Computed values

We ran r²SCAN on TiCo3 [I4/mmm, tetragonal] and found that its bulk modulus is 181 GPa.
When Be2SiO4 (R-3) is measured, the bulk modulus is 212.8 GPa (isotropic average of measured elastic constants). We ran r²SCAN on beryllium silicate (Be2SiO4) [P21/m, monoclinic] and found that its bulk modulus is 70 GPa.
We ran r2SCAN+rVV10 on MgIBr [P3m1, trigonal] and found that its bulk modulus is 20 GPa.
We ran r2SCAN+rVV10 on SbSeI [Pnma] and found that its bulk modulus is 21 GPa.
We ran r²SCAN on LiVTe2 [C2/m, monoclinic] and found that its bulk modulus is 41 GPa.
In the lab, CaFe2O4 (Pnma) shows a bulk modulus of 159 GPa (single crystal, single-crystal X-ray diffraction under pressure). When CaFe2O4 [R-3m] is calculated with r²SCAN, the bulk modulus is 144 GPa.
Experiment gives AlN (Fm-3m) a bulk modulus of 221 GPa (rock-salt, high-pressure phase, zero-pressure value, energy-dispersive XRD). We ran PBEsol on AlN [Fm-3m] and found that its bulk modulus is 263 GPa.
When MnInGaAlO6 [P31m, trigonal] is calculated with r²SCAN, the bulk modulus is 197 GPa.
We ran r²SCAN on NaSi2N3 [Cmc21, orthorhombic] and found that its bulk modulus is 200 GPa.
We ran r²SCAN on ZrTi2Co [Cmcm, orthorhombic] and found that its bulk modulus is 120 GPa.
When Y6Al2O [Fm-3m, cubic] is calculated with r²SCAN, the bulk modulus is 65 GPa.
We ran r²SCAN on CuBS2 [C222, orthorhombic] and found that its bulk modulus is 123 GPa.
We ran r²SCAN on BaNi2O2 [I41/amd] and found that its bulk modulus is 81 GPa.
We ran r²SCAN on CoAuS2 [R-3m, rhombohedral] and found that its bulk modulus is 117 GPa.
When magnesium germanium phosphide (MgGeP2) [Pna21, orthorhombic] is calculated with r²SCAN, the bulk modulus is 71 GPa.
Experiment gives VN (Fm-3m) a bulk modulus of 267.7 GPa (film, from elastic constants measured by line-focus acoustic microscopy). When VN [I4/mmm] is calculated with r²SCAN, the bulk modulus is 267 GPa.